{"compound": "hexagonal Ni3InGa2", "space_group": "P-6m2, No. 187", "method": "r²SCAN", "G [GPa]": 64, "modulus of elasticity [GPa]": 166}
{"compound": "triclinic La4Be5B11O27F", "space_group": "P1, No. 1", "method": "r²SCAN", "total magnetic moment per atom [Bohr magnetons per atom]": 0.00}
{"compound": "monoclinic Al2Si2O7", "space_group": "C2/c, No. 15", "system": "temperature: 300", "method": "Boltzmann equation in r²SCAN", "isotropic average of the lattice thermal conductivity tensor at 300 K (Boltzmann transport, r2SCAN meta-GGA) [W/mK]": 21.63, "lowest directional κL at 300 K (r2SCAN) [W/mK]": 19.9, "κL,max/κL,min at 300 K (r2SCAN, BTE)": 1.20, "average phonon broadening relative to mode frequency at 300 K from the BTE with the r2SCAN functional [%]": 0.74, "ratio of coherence conductivity κc to total lattice thermal conductivity κL at 300 K (BTE with the r2SCAN functional) [%]": 2.51}
{"compound": "hexagonal SrC6F", "space_group": "P63/mmc, No. 194", "method": "r²SCAN", "computed bandgap [eV]": 0.00}
{"compound": "orthorhombic Li5GeP3", "space_group": "Imm2, No. 44", "system": "bands: hse06, direction: fastest, kelvin: 300, field: 100, length: 50", "method": "ensemble Monte Carlo (on r²SCAN's valleys corrected by HSE06)", "electron peak velocity v_peak [10⁷ cm/s]": 2.05, "field strength at which the electron drift velocity rises to 90% of its maximum [kV/cm]": 110, "electron drift velocity at 100 kV/cm [10⁷ cm/s]": 1.78, "average carrier energy for electrons under a 100 kV/cm applied field [eV]": 0.096, "average electron velocity over the first 50 nm at 100 kV/cm [10⁷ cm/s]": 1.71, "MC-simulated electron mobility μn along the applied field [cm² V⁻¹ s⁻¹]": 330}
{"compound": "tetragonal Ta4WPd3Se", "space_group": "P4/nmm, No. 129", "method": "linear response in LDA", "maximum Stoner factor": 0.38}
{"compound": "trigonal PtBi2", "space_group": "P31m, No. 157", "method": "r²SCAN", "bulk resistivity at room temperature [μΩ·cm]": 56.2, "experiment": "resistivity = 76.8 μΩ cm (trigonal layered, single crystal, in the basal plane, 300 K, four-probe transport)"}
{"compound": "trigonal Hf2N", "space_group": "P-3m1, No. 164", "system": "spin-orbit: if heavy", "method": "the bands' velocities (r²SCAN, with PBEsol's spin-orbit correction)", "plasma frequency ωp (r²SCAN, with any spin-orbit correction) [eV]": 4.13}
{"compound": "LaAgTi2O6", "space_group": "Cmmm", "method": "r²SCANh", "optical dielectric constant": 5.85, "lowest zone-center optical phonon frequency [1/cm]": 38, "wavenumber of the highest vibrational mode at the Brillouin zone center with TO–LO splitting [1/cm]": 841}
{"compound": "rhombohedral Fe8Sn", "space_group": "R-3, No. 148", "system": "(11-26) surface", "method": "r²SCAN", "surface energy γ [J/m²]": 2.17}
{"compound": "tetragonal MgGeP2", "space_group": "I-42d, No. 122", "system": "temperature: 300", "method": "Boltzmann equation in r²SCAN", "lattice thermal conductivity (κxx + κyy + κzz)/3 at 300 K in r2SCAN [W/mK]": 23.7, "lowest directional κL at 300 K (r2SCAN, phonon BTE) [W/mK]": 22.56, "κL,max/κL,min at 300 K (r2SCAN, BTE)": 1.15, "average phonon broadening relative to mode frequency at 300 K from the BTE with the r2SCAN functional [%]": 0.67, "ratio of coherence conductivity κc to total lattice thermal conductivity κL at 300 K (BTE with the r2SCAN functional) [%]": 0.93}
{"compound": "hexagonal Cu2Al3", "space_group": "P63/mmc, No. 194", "method": "r²SCAN", "K0 [GPa]": 105}
{"compound": "TiP-type MoC", "method": "r²SCAN+rVV10", "width of the photon-energy range with indefinite permittivity [eV]": 0.00, "chroma C*": 2, "lightness index L*": 82, "CIELAB red–green component": -1, "b*": 1, "minimum plasma energy over polarizations [eV]": 5.01}
{"compound": "monoclinic Ga7AlSb4As4", "space_group": "P2, No. 3", "method": "r²SCAN+rVV10", "formation energy per atom [eV/atom]": -0.32}
{"compound": "monoclinic NaBi3S5", "space_group": "C2/m, No. 12", "method": "r²SCAN+rVV10", "cell volume per atom [Å³/atom]": 26.1}
{"compound": "rhombohedral Li2HfMoO6", "space_group": "R3, No. 146", "method": "r²SCAN+U", "formation energy per atom [eV/atom]": -2.65}
{"compound": "cubic La3Cu3Bi2Sb2", "space_group": "I213, No. 199", "method": "r²SCAN", "remark": "with spin-orbit coupling", "energy relative to the most stable decomposition products [meV/atom]": 31}
{"compound": "rhombohedral Pb2Ce2N2Se3", "space_group": "R-3m, No. 166", "system": "(10-14) surface", "method": "r²SCAN", "surface energy γ [J/m²]": 0.44}
{"compound": "tetragonal Dy2Ni2PbSb", "space_group": "P-4m2, No. 115", "system": "(101) surface, without spin polarization", "method": "r²SCAN", "surface energy γ [J/m²]": 1.38}
{"compound": "cubic Li2AgSb", "space_group": "F-43m, No. 216", "system": "(110) surface", "method": "r²SCAN+rVV10", "surface energy γ [J/m²]": 0.67}
{"compound": "trigonal Ta8MoGa2Sn", "space_group": "P-3m1, No. 164", "system": "(10-12) surface", "method": "r²SCAN", "electron work function [eV]": 3.64}
{"compound": "V2O5", "space_group": "P4/n", "method": "r²SCAN", "G [GPa]": 31, "modulus of elasticity [GPa]": 69}
{"compound": "rhombohedral Sc3Ga4O10", "space_group": "R-3m, No. 166", "method": "r²SCAN", "density [g/cc]": 4.85, "energy relative to the most stable decomposition products [meV/atom]": 93, "cohesive energy [eV/atom]": 5.79, "total density of states (TDOS) at EF [per eV per atom]": 0.07}
{"compound": "thortveitite (Sc2Si2O7)", "method": "r²SCAN", "remark": "without LO-TO splitting", "highest optical phonon frequency at Γ [1/cm]": 1159}